Within DFT (LDA), rock-salt cadmium oxide is found to have a unit-cell edge length a of 4.634 Å. As measured, it has a = 4.7 Å.
Within rev-vdW-DF2, KV$_{4}$O$_{10}$ in Cmcm, no. 63 is found to have a unit-cell edge length a of 3.663 Å, a b-axis length of 11.471 Å and a unit cell dimension c of 18.952 Å. Measurements on it find a = 3.678, b = 11.612, c = 18.633 Å (diffraction, on the paper's own axes).
blue vitriol (CuSO$_{4}$·5H$_{2}$O) was studied in DFT-r2SCAN, where its unit-cell edge length a equals 5.960 Å, its b-axis length equals 6.029 Å, its unit cell dimension c equals 10.685 Å, its lattice angle α equals 77.45 °, its unit cell parameter beta equals 82.33 ° and its interaxial angle gamma equals 72.85 °. In the lab, it shows a = 5.968, b = 6.096, c = 10.637 Å (single crystal, 100 K, single-crystal X-ray diffraction, on the paper's own axes).
C14 TiCr$_{2}$ in P6$_{3}$/mmc, no. 194 was studied in LAK, where its μ$_{spin}$(Ti) equals 0.05 Bohr magnetons and its μ$_{spin}$(Cr) equals 2.69 Bohr magnetons.